Computed values

According to OFR2, LaRuRh (Imma, orthorhombic) has a density of states within about 0.2 eV of the Fermi energy of 0.765 states/eV per atom.
At the mBEEF level, CaSiTeO6 (P-6c2) shows a formation enthalpy of -2.4 eV atom⁻¹.
At the LAK level, WP2 (C2/m) shows a density of states within about 0.2 eV of the Fermi energy of 0.263 states/eV per atom.
At the HSE03 level, Nb2Mo2CN2 (Imm2) shows a mean atomic volume of 11 Å3/atom.
According to DFT-PBEsol, wurtzite-kesterite Ag2ZnSiS4 (+3% biaxial strain in the (010) plane) has a strain energy of 11.49 meV atom⁻¹ and a mean in-plane stress σ∥ (positive = tensile) of 2.992 GPa.
According to DFT (r2SCAN), K2MgGeSeS3 (Cm, monoclinic) has a mean high-frequency relative permittivity of 4.165 and a mean long-wavelength refractive index of 2.041.
According to PET-OMAD-S (machine-learned potential), B2PN (R3m, rhombohedral) (remark: without LO-TO splitting) has an ω_max(Γ) of 994 cm-1.
According to hybrid DFT (HSE06), MnSnAl (P4_2/mmc, tetragonal) (remark: doubtful) has a c44 of 47.50 GPa, a Poisson's ratio (Voigt–Reuss–Hill average) of 0.232, a longitudinal acoustic velocity (polycrystalline average) of 4.116 km s⁻¹, a transverse sound velocity vt of the polycrystalline aggregate of 2.431 km s⁻¹ and a ΘD (elastic) of 290.9 K.
According to BEEF-vdW, CuAl3 (C2/m, monoclinic) has a mean atomic volume of 15 Å3/atom.
At the hybrid DFT (HSE06) level, Sr2TlTaO6 (Fm-3m, cubic) shows a mean atomic volume of 14 Å3/atom.
According to DFT-PBEsol, PdPt3Zn4 (P4/mmm, tetragonal) (on the lattice of PdAu3Zn4) has a density of states within about 0.2 eV of the Fermi energy of 0.467 states/eV per atom.
At the EV93 level, SnGe7 (Pmm2, orthorhombic) shows a density of states within about 0.2 eV of the Fermi energy of 0.010 states/eV per atom.
According to sX-LDA, platinum(IV) sulfide (P6_3mc, hexagonal) has a mean atomic volume of 18 Å3/atom. Experiment gives PtS2 (P-3m1) a volume of 18.26 Å³/atom (diffraction).
At the DFT-PBEsol level, Cs2MgI3Cl (Immm, orthorhombic) shows a theoretical band gap of 3.2 eV.
At the r²SCAN+D3(BJ) level, MgCd2ZnTe4 (I-4, tetragonal) shows a theoretical smallest direct gap of 1.723 eV.
According to DFT (r2SCAN), Sn3SiGe4 (Pmm2, orthorhombic) (at 1.5 GPa) has a longest Si bond length in the first coordination shell of 2.576 Å and a change in cell volume of -2.377 %.
According to DFT-PBEsol, Ru2CuAl3 (Cmmm, orthorhombic) has a formation enthalpy of -0.6 eV atom⁻¹.
According to N12, Li2BaSrSb2 (P-3m1, trigonal) has an isotropic shear modulus μ (Hill approximation) of 24.76 GPa, a VRH Young's modulus of 58.98 GPa, a c11 of 72.89 GPa, a c12 of 11.63 GPa, a c13 of 21.21 GPa and a c33 of 39.71 GPa.
At the HISS level, Sr8RuIr3 (Pm-3m, cubic) (-1% uniaxial strain along [111]) shows a theoretical band gap of 0.0 eV.
At the DFT (r2SCAN) level, Au3AgCu2 (P4/mmm, tetragonal) shows a resistivity ρ at 300 K of 3 μΩ-cm.
According to DFT-PBEsol, Cs4GaBr5 (I4) has a mean atomic volume of 43 Å3/atom.
According to BEEF-vdW, CdMg3O4 (Cmmm, orthorhombic) (remark: without LO-TO splitting) has an ω_max(Γ) of 557 cm-1.
According to rVV10, InGa3Te3S (P3m1, trigonal) has a theoretical band gap of 0.2 eV.
According to BEEF-vdW, Ge3STe2 (Cm, monoclinic) has a formation enthalpy of -0.1 eV atom⁻¹.
According to MS2, Nb2Ga (I4/mmm, tetragonal) has a formation enthalpy of -0.3 eV atom⁻¹.
At the DFT-PBEsol level, Ga5NP4 (Imm2, orthorhombic) shows a transverse sound velocity vt of the polycrystalline aggregate of 3.582 km s⁻¹ and a ΘD (elastic) of 451.0 K.
At the hybrid DFT (HSE06) level, TiGeO4 (Cmmm, orthorhombic) shows a theoretical smallest direct gap of 2.873 eV.
According to MACE-MPA-0 (machine-learned potential), Pb3FeNb2O9 (P-3m1) (on the lattice of Ba3FeNb2O9) (remark: without LO-TO splitting) has an ω_max(Γ) of 763 cm-1.
At the HSE03 level, fluorosulfonyl azide (Cc, monoclinic) (at 1 GPa) shows a theoretical band gap of 5.8 eV.
At the DFT (r2SCAN) level, ScAlTe3 (P21/m) shows a mass density of 4.531 g cm⁻³, a mean nearest-neighbour (NN) spacing of 2.704 Å, a length of lattice vector a of 7.680 Å, a length of lattice vector b of 4.114 Å, a c-axis length of 10.55 Å and a lattice angle β of the conventional cell of 90.03 °.
According to rev-vdW-DF2, LaRu2SiAs (I4mm, tetragonal) (at 4 GPa) has a density of states within about 0.2 eV of the Fermi energy of 0.425 states/eV per atom.
At the DFT-PBEsol level, YLuBiO2 (I4mm, tetragonal) (remark: without LO-TO splitting) shows an ω_max(Γ) of 550 cm-1.